Calculated properties

According to rSCAN, Li6BSi2 in P-62m has a theoretical band gap of 0.00 eV. According to RPBE, Mo2SbS2 in P2_1/m ((001) biaxial strain, ε = -3%) has a theoretical band gap of 0.00 eV. Measurements on Ge2SSe (alloy, Pnma) at ambient pressure find a band gap of 1.28 eV (optical absorption). At the HSE06 level, Ge2SSe in R-3m (2 GPa) (remark: doubtful: the step to a band edge, which was taken from another method's bands, may not hold here) shows a theoretical band gap of 0.00 eV. According to PBEsol, HgSiBi2 in P3m1 (3 GPa) has a theoretical band gap of 0.00 eV. At the GW (G₀W₀@PBEsol) level, ScAlN2 in P3m1 (at 20 GPa) shows a theoretical band gap of 3.12 eV. According to PBEsol, InGaPSb in P3m1 (+1% equibiaxial strain in (0001), other strain components zero) has a theoretical band gap of 0.00 eV. According to LDA, TiHfCN in R3m (+3.6% uniaxial strain along [1-100]) has a theoretical band gap of 0.00 eV. According to LDA, ZrSiC2 in P3m1 has a theoretical band gap of 1.04 eV. Experimentally, unstrained NiPS3 (monoclinic layered, C2/m) has a band gap of 1.8 eV (single crystal, spectroscopic ellipsometry). According to HSE06, nickel hexathiohypodiphosphate in C2/m ((001) biaxial strain, ε = -1%) has a theoretical band gap of 2.82 eV. In the lab, unstrained MgSiN2 (wurtzite-type superstructure, orthorhombic, Pna21) shows a band gap of 5.6 eV (powder, X-ray absorption and emission spectroscopy). At the GW (G₀W₀@PBE) level, MgSiN2 in P3m1 (+1.5% biaxial strain in the (0001) plane) shows a theoretical band gap of 2.56 eV. According to r2SCAN+SOC, LiScAuSn in F-43m has a theoretical band gap of 0.00 eV. At the PBE level, Cu3Au-type Pt3Ni ((001) biaxial strain, ε = -0.5%) shows a theoretical band gap of 0.00 eV. At the optB88-vdW level, epsilon-dititanium nitride in P4_2/mnm ((001) biaxial strain, ε = -0.8%) shows a theoretical band gap of 0.00 eV. As measured, Mg0.5Zn0.5O (alloy) has a band gap of 4.5 eV (film, metastable solid solution). At the HSE06@PBE level, MgZnO2 in Ima2 (+2.25% uniaxial strain along [010], other dimensions held) shows a theoretical band gap of 3.47 eV. According to LDA, Mo3WTe8 in Imm2 (+2% equibiaxial strain in (010), other strain components zero) has a theoretical band gap of 0.56 eV. According to r2SCAN, Sr2ZrSnO6 in Fm-3m (fixed Sr2TiSnO6 cell) has a theoretical band gap of 5.67 eV. According to PBE0@PBE, CdZnS2 in R3m has a theoretical band gap of 3.09 eV. According to HSE06@PBE, InAlO3 in R32 (under uniaxial strain of +3% in the [1-100] direction) has a theoretical band gap of 3.97 eV. When Al0.5In0.5P (alloy, F-43m) is measured, the smallest direct gap is 2.61 eV (film, 6e+17 carriers per cm³, p-type cladding layer in laser structure, photoreflectance). According to PBE0@PBE, InAlP2 in P3m1 ((11-20) biaxial strain, ε = +1%) has a theoretical band gap of 2.70 eV. Measurements on ScN (Fm-3m) at ambient pressure find a band gap of 0.9 eV. At the GW (G₀W₀@PBE) level, zinc blende scandium(III) nitride (4.5 GPa) shows a theoretical band gap of 3.51 eV. As measured, CuAl0.5Ga0.5O2 (alloy, R-3m) has a band gap of 2.84 eV (optical absorption). At the revPBE level, Cu2AlGaO4 in P-31m shows a theoretical band gap of 1.50 eV. At the PBE level, an isolated sheet of Zr2TeS2Se shows a theoretical band gap of 0.00 eV. According to PBE+D3(BJ), VSnS4 in C2/m (uniaxial ε_[001] = +2.4%, ε_⊥ = 0) has a theoretical band gap of 0.00 eV. When CrSi2 (P6222) is measured, the band gap is 0.3 eV (approximate). At the WC level, C40 CrSi2 in P6222 shows a theoretical band gap of 0.33 eV.